{"compound": "orthorhombic Cd2GaTaP4", "space_group": "Pmm2", "method": "PBEsol", "formation energy [eV per atom]": -0.07}
{"compound": "rock salt neodymium monosulfide", "system": "+2% biaxial (001) strain at constant perpendicular cell length", "method": "PBE", "magnetic moment [μB per atom]": 1.85}
{"compound": "rhombohedral lanthanum iron oxide", "space_group": "R-3c", "system": "(0001) biaxial strain, ε = -4.5%", "method": "PBEsol", "largest spin moment on one atom [μB]": 3.824, "expt.": "unstrained LaFeO3 (Pnma): ordered moment = 3.77 μB (powder, for Fe, time-of-flight neutron diffraction)"}
{"compound": "hexagonal YSeH", "space_group": "P-6m2", "system": "ε_[11-20] = +2.4%, uniaxial", "method": "PBEsol", "lowest optical phonon at the zone centre (negative if imaginary) [cm⁻¹]": 185.2}
{"compound": "trigonal W2Hf2S5Se3", "space_group": "P3m1", "method": "PBE+D3(BJ)", "volume [Å³ per atom]": 20.2}
{"compound": "rutile TiO2", "space_group": "P42/mnm", "system": "+3.6% biaxial strain in the (001) plane", "method": "HSE03", "calculated band gap [eV]": 3.09, "expt.": "unstrained TiO2 (rutile, P42/mnm): band gap = 3.0 eV"}
{"compound": "CdHg2", "space_group": "P6/mmm", "method": "SevenNet-0 (machine-learned potential)", "volume [Å³ per atom]": 25.9}
{"compound": "WO2", "system": "sheet", "method": "PET-MAD-S 1.6 (machine-learned potential)", "mean in-plane Young's modulus of the sheet [N/m]": 230.6}